Calculated properties

LaZrPd$_6$ [P4/mmm, #123], uniaxial [100] strain of +0.75% by r2SCAN -> density of states N(E) averaged over approximately E$_F$ ± 0.2 eV 0.180 states/eV per atom, total energy per atom referenced to zero strain 0.487 meV per atom, axial stress under uniaxial loading (tensile positive) 1.194 GPa
La5ScP6 [C2/m] by PET-OMAD-S (machine-learned potential) -> bulk elastic modulus 75 GPa
W$_2$AgTe$_4$ [P3m1, #156] by LDA -> density of states N(E) averaged over approximately E$_F$ ± 0.2 eV 0.203 states/eV per atom
Lu6As3Sb2Bi [C2/m] by SevenNet-0 (machine-learned potential) (remark: without LO-TO splitting) -> highest phonon wavenumber at q = 0 (without LO–TO splitting) 180 cm-1
In4BNSb4 [R3m] by PET-OMat-S (machine-learned potential) -> wavenumber of the lowest-lying optical phonon at the Brillouin zone centre (negative if imaginary) 19.19 cm-1
Tl$_2$LiAgBr$_2$Cl$_2$ [Pmm2, #25], using the Cs$_2$LiAgBr$_2$Cl$_2$ cell parameters by r2SCAN -> median photon energy of the optical transitions 6.639 eV
Ba3Bi4O9 [R32] by MACE-MPA-0 (machine-learned potential) -> shear modulus (VRH average) 17.18 GPa, Hill Young's modulus E$_H$ 42.92 GPa, ν (Hill average) 0.249, isotropic aggregate V$_P$ 2.757 km/s, transverse wave speed c$_T$ in a polycrystalline solid 1.593 km/s, Debye characteristic temperature from elastic data 189.8 K
Cs2KYBr6 [Fm-3m], +2.4% biaxial strain in the (001) plane by PBEsol -> volume per atom 41.1 Å³/atom
LaNiAl [C2/m, #12], shear strain of +3.38% between the [010] and [100] directions by PBEsol+DMFT -> largest persistent d-electron local moment in the paramagnet 0.027 μ_B, largest unscreened (instantaneous) d-shell local moment 0.990 μ_B, quasi-particle mass in units of the bare band mass 1.091
diantimony trioxide [P2$_1$/m, #11] by TASK -> computed band gap E$_g$ 4.06 eV [experiment: Sb2O3 (Fd-3m): optical gap 4.0 eV (roughly, for indirect transitions, at an unstated temperature, by optical measurements)]
In$_2$Al$_3$N$_5$ [C2/m, #12], +2% biaxial strain parallel to (001) by GLLB-SC -> effective mass of electrons 0.23 m0
C$_{28}$H$_{12}$F$_4$N$_4$O$_2$S$_2$ [P$\bar{1}$, #2], under 4 GPa pressure by r2SCAN+D3(BJ)-ATM (remark: doubtful) -> hole effective mass (harmonic mean over directions) 0.899 m0
C$_6$H$_{14}$N$_4$O$_4$S$_2$ [P$\bar{1}$, #2], under 1 GPa pressure by rVV10 -> volume per atom 9.3 Å³/atom [experiment: C6H14N4O4S2 (P-1) at ambient pressure: volume 10.37 Å³/atom (100 K, diffraction)]
BiGaCl$_6$ [R$\bar{3}$, #148], using the BiAlCl$_6$ cell parameters by HSE06 -> computed min. direct gap 3.864 eV, shear modulus (VRH average) 18.03 GPa, Hill Young's modulus E$_H$ 44.50 GPa, C$_{11}$ 47.40 GPa, C$_{12}$ 8.05 GPa, C$_{13}$ 22.15 GPa
orthorhombic Ti$_3$Sn by r2SCAN -> density of states N(E) averaged over approximately E$_F$ ± 0.2 eV 0.889 states/eV per atom
MnPd$_2$Ga [Fm$\bar{3}$m, #225] by r2SCAN -> crystallographic density D$_x$ 9.568 g cm⁻³, mean distance to the closest neighbouring atom 2.669 angstrom, unit-cell parameter a 6.165 angstrom, mean Pd-site bond distance (CN = 8) 2.669 angstrom [experiment: a = 6.18 Å (L2_1)]
RuScSr2O6 [Fm-3m] by optPBE-vdW (remark: not the ground state) -> computed band gap E$_g$ 0.00 eV
6R-tantalum(IV) sulfide, uniaxial [1$\bar{1}$00] strain of -2.4% by LDA -> density of states N(E) averaged over approximately E$_F$ ± 0.2 eV 0.561 states/eV per atom
Sr$_2$HfPbO$_6$ [R3, #146] by HSE06 -> effective mass of electrons 0.49 m0
Be$_5$Fe [F$\bar{4}$3m, #216], opposite spins on successive (111) layers by PBEsol -> volume per atom 8.1 Å³/atom
Sc$_3$CoIn [P6$_3$/mmc, #194], uniaxial [1$\bar{1}$00] strain of -1.6% by PBEsol -> volume per atom 20.1 Å³/atom
TiPtSi [Pnma, #62] by PBEsol -> computed band gap E$_g$ 0.00 eV
zinc-blende mercuric selenide [F$\bar{4}$3m, #216], shear strain of +1.5% between the [001] and [110] directions by mBEEF -> computed band gap E$_g$ 0.00 eV [experiment: unstrained HgSe (F-43m): band gap 0.0 eV (zero-gap material)]
TiNbRh$_6$Ga$_4$ [Cmmm, #65] by r2SCAN+SOC -> density of states N(E) averaged over approximately E$_F$ ± 0.4 eV 0.445 states/eV per atom
Cs$_2$LiBiI$_6$ [Fm$\bar{3}$m, #225] by r2SCAN -> volume per atom 44.2 Å³/atom
C28H20N2O4 [C2/c] by SCC-DFTB+LJ (tight binding) -> computed band gap E$_g$ 1.50 eV
LiAu$_2$Al [Fm$\bar{3}$m, #225] by HSE06 -> volume per atom 15.2 Å³/atom
1T-hafnium(IV) selenide, uniaxial [1$\bar{1}$00] strain of +1.5% by HSE06+D3 -> volume per atom 25.8 Å³/atom
Ge3Si3N8 [R3], -0.75% biaxial strain in the (0001) plane by DD-r2SCANH -> computed min. direct gap 5.452 eV
TiTaNiAl5 [P2] by LAK (remark: doubtful: it includes the strain energy of another functional's geometry) -> formation energy -0.32 eV atom⁻¹
La$_2$CoAg [R3m, #160] by PET-OMat-S (machine-learned potential) -> bulk elastic modulus 43 GPa
zinc(II) sulfide [P4$_2$/mnm, #136] by PET-OMat-S (machine-learned potential) -> volume per atom 21.2 Å³/atom [experiment: ZnS (10-layer polytype, P63mc): volume 19.76 Å³/atom (diffraction)]